Computed values

Cs₂IBr (Pmma, No. 51), (2+2) SL by PBE+D3(BJ) -> hole mass (harmonic mean over directions) 0.975 m_e
WSeTe, 2D form, parallel-stacked bilayer, Se on top of Te by LDA -> theoretical band gap 0.91 eV
LuSc (P6̄m2, No. 187) by PBE+U -> theoretical band gap 0.00 eV
PdPtAs4 (P-1), 1 + 1 superlattice by PBE -> volume 20.7 Å³/atom
Zr2HfTaGe4 (Pmmm), 2 + 2 superlattice by PBE -> density 9.263 g/cm³, mean distance to the nearest neighbour 2.729 Å, lattice constant a 3.889 Å, lattice constant b 4.991 Å, lattice constant c 15.38 Å, mean distance from Ta to its 4 nearest neighbours 2.710 Å
PdNiSTe (P3m1, No. 156) by PBEsol -> density of states within about 0.4 eV of the Fermi level 0.589 states/eV per atom
MoSSe (P6̄m2, No. 187) by PBE+D3(BJ) (remark: doubtful) -> mean electronic relative permittivity 13.82, long-wavelength refractive index (mean over directions) 3.718
TiNbRe₂ (C2/m, No. 12) by r2SCAN -> lattice constant a 5.487 Å, lattice constant b 8.775 Å, lattice constant c 2.770 Å, density 13.66 g/cm³, mean distance to the nearest neighbour 2.696 Å, β of the conventional cell 110.7 °
BiSbSTe₂, 2D form, parallel-stacked bilayer, Te on top of Sb by PBE+D3(BJ) (remark: doubtful) -> electron affinity 4.32 eV
YTaSiGe (Pmc2₁, No. 26), (1+1) SL by PBEsol -> volume 18.0 Å³/atom
WGeSi (Cmmm, No. 65) by PBE -> volume 14.6 Å³/atom
TlGaSeTe (R3m) by PBE+D3(BJ) -> density of states within about 0.4 eV of the Fermi level 0.153 states/eV per atom
Sb₂Se₂Te, 2D form, double layer, interlayer rotation 180°, Se–Se eclipsed across the interface by PBE+D3(BJ) -> ionization energy 5.24 eV
Ti₂TaNbSi₂Ge₂ (Pmm2, No. 25), (1+1) SL by r2SCAN -> theoretical band gap 0.00 eV
GaSe, 2D form by PBEsol+D3(BJ) -> electron affinity 3.61 eV
zinc blende AlAs (F4̄3m, No. 216) by PBEsol -> volume 22.9 Å³/atom; vs experiment: volume 22.67 Å³/atom (diffraction)